At the PBE level, HfZr2TiN4 [Imm2] (-0.75% biaxial strain in the (001) plane) shows a unit cell dimension a of 3.105 angstrom, a unit cell dimension b of 10.73 angstrom, a length of lattice vector c of 5.432 angstrom, a volumetric mass density of 8.532 g/cc, an average nearest-neighbor distance of 2.224 angstrom and a d<sub>min</sub>(Ti–first shell) of 2.202 angstrom. According to PBEsol, MoTiSi<sub>4</sub> [F222, orthorhombic] has a unit cell dimension a of 4.653 angstrom, a unit cell dimension b of 8.185 angstrom, a length of lattice vector c of 8.519 angstrom, a volumetric mass density of 5.244 g/cc and an average nearest-neighbor distance of 2.503 angstrom. According to PBE, RuCoSi<sub>2</sub> [P4mm, tetragonal] (at a pressure of 3 GPa) has a unit cell dimension a of 3.065 angstrom, a length of lattice vector c of 5.188 angstrom, a volumetric mass density of 7.364 g/cc, an average nearest-neighbor distance of 2.327 angstrom, a d<sub>min</sub>(Ru–first shell) of 2.409 angstrom and a largest Ru–ligand distance in the first coordination shell of 3.065 angstrom. In the lab, MoPb2O5 (C2/m) shows a = 14.222, b = 5.785, c = 7.326 Å (single crystal, single-crystal X-ray diffraction, on the paper's own axes). In the lab, unstrained MoPb2O5 (C2/m) shows a density of 7.1 g/cm³ (single crystal). According to r2SCAN, lanarkite-type MoPb<sub>2</sub>O<sub>5</sub> (under uniaxial strain of +2% in the [010] direction) has a unit cell dimension a of 14.13 angstrom, a unit cell dimension b of 5.937 angstrom, a length of lattice vector c of 7.342 angstrom, a volumetric mass density of 6.949 g/cc, an average nearest-neighbor distance of 1.979 angstrom and a d<sub>min</sub>(O–first shell) of 1.768 angstrom. According to PBE, ZrCdN<sub>2</sub> [R-3m, rhombohedral] has a unit cell dimension a of 3.339 angstrom, a length of lattice vector c of 16.34 angstrom, a volumetric mass density of 7.314 g/cc and an average nearest-neighbor distance of 2.304 angstrom. According to PBE, Ti<sub>4</sub>CN<sub>3</sub> [Cmmm, orthorhombic] (under biaxial strain of -1% in the (100) plane) has a unit cell dimension a of 6.075 angstrom, a unit cell dimension b of 8.453 angstrom, a length of lattice vector c of 2.984 angstrom, a volumetric mass density of 5.320 g/cc, an average nearest-neighbor distance of 2.109 angstrom and a d<sub>min</sub>(C–first shell) of 2.096 angstrom. According to r2SCAN, MoTiNa<sub>2</sub>O<sub>6</sub> [P4/mmm, tetragonal] has a unit cell dimension a of 3.850 angstrom, a length of lattice vector c of 7.746 angstrom, a volumetric mass density of 4.133 g/cc and an average nearest-neighbor distance of 2.030 angstrom. At the PBE level, Pt3NiSi4 [Pm] (-1% biaxial strain in the (010) plane) shows a unit cell dimension a of 5.445 angstrom, a unit cell dimension b of 3.608 angstrom, a length of lattice vector c of 5.888 angstrom, a volumetric mass density of 10.86 g/cc, an average nearest-neighbor distance of 2.385 angstrom and a d<sub>min</sub>(Pt–first shell) of 2.356 angstrom. At the r2SCAN level, RhRu<sub>11</sub> [Amm2, orthorhombic] (under biaxial strain of +2.4% in the (010) plane) shows a unit cell dimension a of 8.737 angstrom, a unit cell dimension b of 2.666 angstrom, a length of lattice vector c of 14.40 angstrom, a volumetric mass density of 12.03 g/cc, an average nearest-neighbor distance of 2.664 angstrom and a d<sub>min</sub>(Rh–first shell) of 2.666 angstrom. According to PBEsol, HfZrO4 [P-4m2] (-1.6% uniaxial strain along [110]) has a unit cell dimension a of 3.548 angstrom, a length of lattice vector c of 5.170 angstrom, a volumetric mass density of 8.516 g/cc, an average nearest-neighbor distance of 2.061 angstrom, a d<sub>min</sub>(Zr–first shell) of 2.066 angstrom and a largest Zr–ligand distance in the first coordination shell of 2.066 angstrom. At the PBE level, Zn<sub>2</sub>CdMgO<sub>4</sub> [P3m1, trigonal] (under biaxial strain of +1.5% in the (11-20) plane) shows a unit cell dimension a of 3.377 angstrom, a length of lattice vector c of 11.15 angstrom, a volumetric mass density of 5.072 g/cc, an average nearest-neighbor distance of 2.025 angstrom, a d<sub>min</sub>(O–first shell) of 1.989 angstrom and a largest O–ligand distance in the first coordination shell of 2.257 angstrom. At the PBEsol level, GaB3N2P2 [Amm2] (at 4.5 GPa) shows a unit cell dimension a of 3.043 angstrom, a unit cell dimension b of 6.048 angstrom, a length of lattice vector c of 8.760 angstrom, a volumetric mass density of 3.958 g/cc, an average nearest-neighbor distance of 1.759 angstrom and a d<sub>min</sub>(N–first shell) of 1.615 angstrom. Experiment gives MnO2 (high-temperature cubic, Fd-3m) a = 8.036 Å. Experiment gives MnO2 (pyrolusite, P42/mnm) a density of 5.026 g/cm³ (specific gravity). At the PBEsol level, MnO2 [Fd-3m] (spins ferromagnetic) shows a unit cell dimension a of 8.020 angstrom, a volumetric mass density of 4.477 g/cc and an average nearest-neighbor distance of 1.900 angstrom. At the PBE level, Al<sub>4</sub>As<sub>3</sub>PO<sub>16</sub> [I-4, tetragonal] (under uniaxial strain of +3% in the [001] direction) shows a unit cell dimension a of 7.192 angstrom, a length of lattice vector c of 15.66 angstrom, a volumetric mass density of 2.541 g/cc, an average nearest-neighbor distance of 1.680 angstrom, a d<sub>min</sub>(Al–first shell) of 1.757 angstrom and a largest Al–ligand distance in the first coordination shell of 1.767 angstrom. According to PBE, CuNiCo [P3m1, trigonal] (under uniaxial strain of -1% in the [1-100] direction) has a unit cell dimension a of 2.488 angstrom, a length of lattice vector c of 6.217 angstrom, a volumetric mass density of 8.964 g/cc, an average nearest-neighbor distance of 2.467 angstrom, a d<sub>min</sub>(Cu–first shell) of 2.488 angstrom and a largest Cu–ligand distance in the first coordination shell of 2.566 angstrom. According to PBE, AlGa3O6 [Cm] (+1% uniaxial strain along [001]) has a unit cell dimension a of 12.25 angstrom, a unit cell dimension b of 3.041 angstrom, a length of lattice vector c of 5.897 angstrom, a volumetric mass density of 5.184 g/cc, an average nearest-neighbor distance of 1.880 angstrom and a d<sub>min</sub>(Ga–first shell) of 1.857 angstrom.